Computed values

formula & space group & case & observed & functional & remark & result \\
\hline
Ti-Rh-Al compound TiRhAl$_{4}$ & Cmmm, #65 & - & - & HISS+SOC & - & DOS within ~0.2 eV of E$_{F}$ 0.271 states/eV per atom \\
MoWSiGe$_{3}$ & Cm, #8 & +0.5% uniaxial deformation along [100] & - & HSEsol & - & average volume per atom 14.3 Å^3/atom \\
cesium potassium lead oxide CsK$_{3}$Pb$_{4}$O$_{6}$ & R3, #146 & - & - & DFT (PBEsol) & - & average ε$_{∞}$ 5.045; mean long-wavelength refractive index 2.246; birefringence Δn (n$_{e}$ − n$_{o}$) -0.008 \\
zirconium sulfide ZrS$_{2}$ & R$\bar{3}$m, #166 & at 2 GPa & - & HSE06+D3(BJ) & - & lowest zone-center optical phonon frequency (negative if imaginary) 179.4 cm-1 \\
Al$_{2}$BaGe$_{2}$O$_{8}$ & P$\bar{3}$, #147 & - & - & mTASK & - & conduction-band effective mass 0.55 mₑ \\
RbKNaP & F-43m & - & - & DFT (r2SCAN) & - & hole conductivity effective mass (directional harmonic mean) 0.536 mₑ \\
Mg-Al-In compound MgAlIn$_{2}$ & I$\bar{4}$m2, #119 & (001) in-plane biaxial strain of -3% & - & DFT (PBEsol) & - & theoretical band gap E$_{g}$ 0.00 eV \\
sodium silver lithium antimonide NaAgLiSb & P6$_{3}$mc, #186 & (0001) in-plane biaxial strain of +0.5% & - & DFT (r2SCAN) & - & lattice strain Δd/d$_{0}$ of the (0001) planes -0.135 % \\
YCuBC & P4/nmm & - & - & SOGGA11 & - & enthalpy of formation -0.52 eV atom⁻¹ \\
AsCl$_{2}$Br & P1, #1 & - & - & HLE17 & doubtful & hole conductivity effective mass (directional harmonic mean) 2.058 mₑ \\
zirconium tungsten oxide ZrW$_{2}$O$_{8}$ & P$\bar{3}$m1, #164 & - & ZrW2O8 (P213): volume 17.44 Å³/atom (diffraction) & PET-OMat-S+D3(BJ) (machine-learned potential) & - & average volume per atom 17.2 Å^3/atom \\
Ga$_{2}$PBi & P3m1, #156 & - & - & MS-PBEl & - & average volume per atom 26.1 Å^3/atom \\
scheelite-type W$_{2}$BiNaO$_{8}$ & I$\bar{4}$, #82 & - & W2BiNaO8 (alloy, I41/a): highest zone-centre phonon 910 cm⁻¹ (Raman) & hybrid DFT (HSE06) & without LO-TO splitting & highest-frequency Γ mode without LO–TO splitting 942 cm-1 \\
Si$_{4}$GeSn$_{3}$ & P2, #3 & +2.4% [001] uniaxial strain, lateral dimensions fixed & - & DFT (PBEsol) & without LO-TO splitting & highest-frequency Γ mode without LO–TO splitting 402 cm-1 \\
lithium niobium oxide Li$_{3}$NbO$_{4}$ & I4/mmm, #139 & (110) in-plane biaxial strain of -0.75% & - & DFT (PBEsol) & - & strain energy 0.732 meV/atom; half-trace of the in-plane stress tensor (compression negative) -1.786 GPa \\
zinc-blende InP & - & (110) in-plane biaxial strain of -2% & - & DFT (PBEsol) & - & strain energy 8.323 meV/atom; half-trace of the in-plane stress tensor (compression negative) -2.629 GPa \\